When ScN (Fm-3m) is measured, the volume is 10.94 Å³/atom (diffraction). We ran PBEsol on cubic ScN and found that its cell volume per atom is 11.1 Å³ per atom.